Simulation summary

CaMg2 (space group P6_3/mmc, No. 194), scandium substituting for calcium, on 1 of 12 sublattice sites / DFT (PBEsol) / unit cell dimension a: 6.168 Å / cell parameter along the c axis: 9.898 Å / mean dopant-site bond length (CN = 16): 3.573 Å / change in average atomic volume: -1.610 %
B-diniobium pentoxide (space group C2/c, No. 15), nitrogen substituting for oxygen (next to 3 Nb), on 1 of 20 sublattice sites / DFT (PBEsol) / unit cell dimension a: 12.83 Å / b: 4.894 Å / cell parameter along the c axis: 5.571 Å / mean dopant-site bond length (CN = 3): 2.113 Å / change in average atomic volume: 0.936 %
ordered W0.5Mo0.5O2 (space group Cm, No. 8) / PBE+D3(BJ) / unit cell dimension a: 10.10 Å / b: 2.818 Å / cell parameter along the c axis: 4.881 Å / ρ_calc: 8.330 g/cm³ / average nearest-neighbor distance ⟨dNN⟩: 2.029 Å / angle β between the conventional lattice vectors a and c: 99.27 degrees
In3Li (space group Pm-3m, No. 221) / r2SCAN meta-GGA / unit cell dimension a: 4.511 Å
Ge5Si6Sn (space group P1, No. 1) / r2SCAN meta-GGA / unit cell dimension a: 3.978 Å / b: 6.889 Å / cell parameter along the c axis: 10.51 Å
monoclinic AlGaO3 (space group C2/m, No. 12) / DFT (PBEsol) / unit cell dimension a: 12.11 Å / b: 2.997 Å / cell parameter along the c axis: 5.714 Å
B12C2Ge (space group Cm, No. 8) / DFT (PBEsol) / unit cell dimension a: 8.898 Å / b: 5.700 Å / cell parameter along the c axis: 5.577 Å
elemental sulfur (space group P3_121, No. 152), selenium at a substitutional site, on 1 of 27 sublattice sites / DFT (PBE) / unit cell dimension a: 5.116 Å / cell parameter along the c axis: 4.428 Å / mean dopant-site bond length (CN = 2): 2.231 Å / change in average atomic volume: 0.134 %
Al2C2Ta3Ti (space group P3m1, No. 156) / r2SCAN meta-GGA / unit cell dimension a: 3.068 Å / cell parameter along the c axis: 13.90 Å
HfO4W (space group Cmmm, No. 65), antimony substituting for tungsten, 25% Sb doping, -1% biaxial strain in the (001) plane ({001} in the parent tetragonal cell) / DFT (PBE) / unit cell dimension a: 6.759 Å / b: 6.931 Å / cell parameter along the c axis: 3.181 Å / mean dopant-site bond length (CN = 6): 2.251 Å / change in average atomic volume: 2.501 %
CrMoS2Se2 (space group P3m1, No. 156), phosphorus substituting for sulfur (next to 3 Mo), 25% P-doped / rev-vdW-DF2 / unit cell dimension a: 3.195 Å / cell parameter along the c axis: 12.23 Å / mean dopant-site bond length (CN = 3): 2.405 Å / change in average atomic volume: -2.575 %
Al3As8B5 (space group Cm, No. 8) / r2SCAN meta-GGA / unit cell dimension a: 12.71 Å / b: 3.581 Å / cell parameter along the c axis: 12.22 Å / angle β between the conventional lattice vectors a and c: 91.45 degrees
Ta2AsP (space group Imm2), Se substituting for P, 11.1% Se / DFT (PBE) / unit cell dimension a: 3.387 Å / b: 3.429 Å / cell parameter along the c axis: 11.61 Å / mean dopant-site bond length (CN = 6): 2.618 Å / change in average atomic volume: 0.584 %
WC-type tungsten mononitride, molybdenum substituting for tungsten, 12.5% Mo-doped / DFT (PBEsol) / unit cell dimension a: 2.843 Å / cell parameter along the c axis: 2.873 Å / mean dopant-site bond length (CN = 6): 2.198 Å / change in average atomic volume: -0.207 %
yttrium monoaluminate (space group Imma, No. 74), cadmium substituting for yttrium, on 1 of 8 sublattice sites / r2SCAN meta-GGA / unit cell dimension a: 5.189 Å / b: 7.429 Å / cell parameter along the c axis: 5.248 Å / mean dopant-site bond length (CN = 5): 2.352 Å / change in average atomic volume: 0.082 %
palladium diselenide (space group Pa-3, No. 205) / DFT-LDA / unit cell dimension a: 6.099 Å / ρ_calc: 7.740 g/cm³ / average nearest-neighbor distance ⟨dNN⟩: 2.495 Å / shortest nearest-neighbor distance: 2.469 Å [expt.: PdSe2 (distorted pyrite-type orthorhombic, Pbca): density 6.77 g/cm³]
LiZnNbO4 (space group P4122), Ta substituting for Nb, 1 in 4 / DFT (PBEsol) / unit cell dimension a: 6.066 Å / cell parameter along the c axis: 8.354 Å / mean dopant-site bond length (CN = 6): 2.002 Å / change in average atomic volume: 0.145 %
Ge2Si2TiW (space group F222, No. 22) / DFT (PBEsol) / unit cell dimension a: 4.730 Å / b: 8.357 Å / cell parameter along the c axis: 8.698 Å / ρ_calc: 8.367 g/cm³ / average nearest-neighbor distance ⟨dNN⟩: 2.554 Å / shortest nearest-neighbor distance: 2.535 Å
calcium dicarbide (space group I4/mmm, No. 139) / r2SCAN meta-GGA / unit cell dimension a: 3.866 Å / cell parameter along the c axis: 6.393 Å [expt.: a = 3.87, c = 6.37 Å (C11, CaC2 type, form stable below 480 C)]
AlAsInSb (space group P3m1, No. 156) / DFT (PBEsol) / unit cell dimension a: 4.312 Å / cell parameter along the c axis: 7.075 Å / ρ_calc: 4.933 g/cm³ / average nearest-neighbor distance ⟨dNN⟩: 2.558 Å / shortest nearest-neighbor distance: 2.470 Å
S2Se2SnTa (space group P3m1, No. 156), chlorine substituting for selenium (next to 3 Ta), 12.5% Cl-doped / PBE+D3(BJ) / unit cell dimension a: 3.592 Å / cell parameter along the c axis: 11.89 Å / mean dopant-site bond length (CN = 3): 2.724 Å / change in average atomic volume: 1.196 %
BaCaAu2Si2 (space group Pmm2) / DFT (PBEsol) / unit cell dimension a: 4.249 Å / b: 4.594 Å / cell parameter along the c axis: 7.422 Å
ordered Zr0.5Ti0.5O2 (space group Pmc2_1, No. 26) / DFT (PBE) / unit cell dimension a: 3.902 Å / b: 9.426 Å / cell parameter along the c axis: 6.193 Å
PdSSe (space group Pca2_1, No. 29), antimony substituting for sulfur, on 1 of 8 sublattice sites / DFT (PBEsol) / unit cell dimension a: 7.003 Å / b: 5.807 Å / cell parameter along the c axis: 5.732 Å / mean dopant-site bond length (CN = 3): 2.575 Å / change in average atomic volume: -3.652 %
TiAl4 (space group C2/m) / DFT (PBE) / unit cell dimension a: 5.082 Å / b: 2.939 Å / cell parameter along the c axis: 11.33 Å / ρ_calc: 3.093 g/cm³ / average nearest-neighbor distance ⟨dNN⟩: 2.794 Å / avg. distance from Ti to its 12 NNs: 2.869 Å
MAX-phase niobium gallium carbide / DFT (PBEsol) / unit cell dimension a: 3.120 Å / cell parameter along the c axis: 13.45 Å [expt.: a = 3.13, c = 13.56 Å (powder)]
AlNi2O6Sb (space group R3, No. 146) / DFT (PBE) / unit cell dimension a: 5.097 Å / cell parameter along the c axis: 13.66 Å
CdS3Zn2 (space group P3m1, No. 156) / DFT (PBE) / unit cell dimension a: 3.952 Å / cell parameter along the c axis: 9.785 Å
GaAl3N3P (space group P3m1), Zn substituting for Al (site 3 of 3), 8.33% Zn / DFT (PBE) / unit cell dimension a: 3.278 Å / cell parameter along the c axis: 11.05 Å / mean dopant-site bond length (CN = 3): 2.072 Å / change in average atomic volume: 0.159 %
manganese monoselenide (space group C2/m, No. 12), iodine substituting for selenium, +2% biaxial strain in the (11-20) plane, 1/18 doping / DFT (PBEsol) / unit cell dimension a: 6.596 Å / b: 3.702 Å / cell parameter along the c axis: 3.813 Å / mean dopant-site bond length (CN = 6): 2.937 Å / change in average atomic volume: 0.204 %
BeZn3S4 (space group P3m1) / r2SCAN meta-GGA / unit cell dimension a: 3.714 Å / cell parameter along the c axis: 12.26 Å
Si (space group C2/m) / r2SCAN meta-GGA / unit cell dimension a: 13.83 Å / b: 3.846 Å / cell parameter along the c axis: 6.333 Å / angle β between the conventional lattice vectors a and c: 96.79 degrees